Computed values

hexavanadium tridecaoxide (C2/m)
functional: PBE+D3
lattice constant a: 11.873 Å
lattice constant b: 3.669 Å
lattice constant c: 10.156 Å
cell angle β: 100.73 degrees
experiment: a = 11.922, b = 3.68, c = 10.138 Å (on the paper's own axes)

PbBi2S4 (Pnma)
functional: r²SCAN+D3
lattice constant a: 11.876 Å
lattice constant b: 4.054 Å
lattice constant c: 14.559 Å
experiment: a = 11.79, b = 14.59, c = 4.1 Å (orthorhombic galenobismutite, Pnam, Pnam setting, X-ray diffraction, on the paper's own axes)

spinel CdCr2O4 (Fd-3m)
functional: vdW-DF3-opt2
lattice constant a: 8.605 Å
experiment: a = 8.597 Å

L12 LuPt3 (Pm-3m)
functional: HSE06+D3
lattice constant a: 3.987 Å
experiment: a = 4.027 Å (diffraction)

chalcopyrite copper aluminium diselenide
functional: DFT (LDA)
lattice constant a: 5.497 Å
lattice constant c: 10.937 Å
experiment: a = 5.607 Å

chalcopyrite ZGP (I-42d)
functional: MS2
lattice constant a: 5.433 Å
lattice constant c: 10.696 Å
experiment: a = 5.46, c = 10.71 Å (chalcopyrite, 298 K)

K3NaSn3Se8 (P4/nbm)
functional: rev-vdW-DF2
lattice constant a: 8.120 Å
lattice constant c: 13.780 Å

Rb2CuCl4 (Cmce)
functional: r²SCAN+rVV10
lattice constant a: 15.575 Å
lattice constant b: 7.033 Å
lattice constant c: 7.034 Å
experiment: a = 15.54 Å (295 K, neutron powder diffraction, on the paper's own axes)

ErAu2 (I4/mmm)
functional: AM05
lattice constant a: 3.645 Å
lattice constant c: 8.872 Å
experiment: a = 3.665, c = 8.932 Å (CaC2 type)

B19 TiPd (Pmma)
functional: optB88-vdW
lattice constant a: 4.587 Å
lattice constant b: 2.785 Å
lattice constant c: 4.886 Å
experiment: a = 4.55 Å (powder, X-ray diffraction, on the paper's own axes)

Ag2MoO4 (Fd-3m)
functional: vdW-DF3-opt2
lattice constant a: 9.297 Å
experiment: a = 9.313 Å (spinel type)

silver aluminium telluride (I-42d)
functional: BEEF-vdW
lattice constant a: 6.491 Å
lattice constant c: 12.226 Å
experiment: a = 6.309, c = 11.85 Å (chalcopyrite, 298 K)